Crystal & Space group & Functional & Calculated widest band gap in the vicinity of the Fermi level [eV] & Calculated ε(lowest unoccupied) − ε(highest occupied) [eV] & expt. \\
\hline
Ag2CO3 & P21/m & mBEEF & 0.878 & 0.878 & band gap = 2.36 eV (monoclinic, powder, UV-vis diffuse reflectance) \\